Crystal & Space group & System & observed & Theory & Remark & Result \\
\hline
Sn₃S₃Se₂Te & Cm, #8 & - & - & rVV10 & - & ΔEf -0.32 eV atom⁻¹ \\
Fe2Ga3 & P-3m1 & (0001) surface, 14.6 Å film & - & GGA-PBEsol & - & surface formation energy 1.86 J m⁻² \\
intermetallic CoPt₅ & - & (110) surface slab, film thickness ~8 Å, {100}-oriented with respect to the parent cubic axes, Fe in place of the outermost Co & - & GGA-PBEsol & - & N(E) within ~0.2 eV of EF 1.355 states/eV per atom; spin polarization ratio near the Fermi energy -10.37 %; maximum spin magnetic moment on a single atom 3.185 μB \\
L12 Pt3In & Pm-3m & Sn substituting for Pt, 1 in 24 & - & GGA-PBEsol & doubtful & energy of substitution -0.62 eV \\
(100) intermetallic La₆ZnIn₅ surface & Cmmm, #65 & 8.2 Å thick film & - & GGA-PBEsol & - & N(E) within ~0.2 eV of EF 1.274 states/eV per atom \\
(11-20) intermetallic Ag₂PdSn surface & P-6m2, #187 & 9.0 Å thick film & - & r2SCAN+SOC & doubtful: it includes the strain energy of another functional's geometry & surface formation energy 0.57 J m⁻² \\
La₈N₂P₄BiSb & Amm2, #38 & - & - & r²SCAN & - & N(E) within ~0.4 eV of EF 0.177 states/eV per atom \\
Fe5Al & P4/mmm & - & - & GGA-PBEsol & - & N(E) within ~0.4 eV of EF 1.164 states/eV per atom; spin polarization ratio near the Fermi energy 20.65 %; maximum spin magnetic moment on a single atom 2.206 μB \\
intermetallic AlSn₄ & Ccce, #68 & - & - & HSE & doubtful & N(E) within ~0.2 eV of EF 0.430 states/eV per atom \\
Ga₃In₃P₄As₂ & P1, #1 & arsenic-site silicon (site 1 of 2), 1-in-6 replacement & - & GGA-PBEsol & - & energy of substitution 1.41 eV \\
Ru₂Ba₆N₆O & R-3, #148 & - & - & r2SCAN+D3(BJ) & - & mean atomic volume 21.3 A^3/atom \\
MoWRu4Ni4 & Amm2 & - & - & rev-vdW-DF2 & doubtful: it includes the strain energy of another functional's geometry & mixing enthalpy with respect to I4mm MoRu₂Ni₂ and I4mm WRu₂Ni₂ -0.101 meV per atom \\
Sr₂TeBr₂ & R-3m, #166 & 2D form, 1 ML & - & HSE06+BSE & - & exciton binding energy (lowest direct state) 1.016 eV; energy of the lowest optically active exciton 3.070 eV \\
Nb2Ni3Si & R-3m & neutral Ni-on-Nb antisite, 24-atom cell & - & r²SCAN & - & N(E) within ~0.4 eV of EF 0.966 states/eV per atom \\
intermetallic AuInSn & Cm, #8 & neutral gold vacancy defect (site 1 of 4), 36 atoms per supercell & - & r²SCAN & - & N(E) within ~0.4 eV of EF 0.378 states/eV per atom \\
InGa2BP4 & Amm2 & - & - & SevenNet-l3i5 (machine-learned potential) & - & Debye temperature from elastic constants 315.1 K \\
intermetallic Mg₆MnGa₂ & P-62m, #189 & - & - & SevenNet-0 (machine-learned potential) & not the ground state & mean atomic volume 19.6 A^3/atom \\
LiCaUF₈ (lithium calcium uranium fluoride) & I-4, #82 & - & - & TPSSh & - & theoretical largest Eg near the Fermi energy 2.385 eV; theoretical highest occupied to lowest unoccupied eigenvalue gap 2.146 eV; maximum spin magnetic moment on a single atom 1.003 μB \\
Sc2Co2Si & Immm & (100) surface, 5.6 Å film & - & HISS & - & N(E) within ~0.2 eV of EF 0.393 states/eV per atom \\
Nb3WMo6 & P21/m & (010) surface, 8.9 Å film & - & GGA-PBEsol & - & N(E) within ~0.2 eV of EF 0.803 states/eV per atom \\
intermetallic ScCu₂Ag₃ & Imm2, #44 & - & - & PET-MAD-S 1.6 (machine-learned potential) & - & Debye temperature from elastic constants 293.3 K \\
Ag₂Cr₃TaS₈ (silver chromium tantalum sulfide) & R-3m, #166 & neutral silver antisite on the sulfur site (next to 1 Ag and 3 Cr), 28 atoms per supercell & - & HSE & - & total spin magnetic moment of the cell 17 μB; maximum spin magnetic moment on a single atom 2.945 μB \\
ZnCd₇Se₅Te₃ & P3m1, #156 & selenium-site bismuth (site 3 of 5), 1-in-15 replacement & - & optPBE-vdW & doubtful & total spin magnetic moment of the cell 0.413 μB; maximum spin magnetic moment on a single atom 0.098 μB \\
β′-MoO₃ & - & - & MoO3 (Pnma): formation enthalpy -745.3 kJ/mol (298 K, Kubaschewski thermochemical tables) & r2SCAN+rVV10 & doubtful: it includes the strain energy of another functional's geometry & ΔEf -2.10 eV atom⁻¹ \\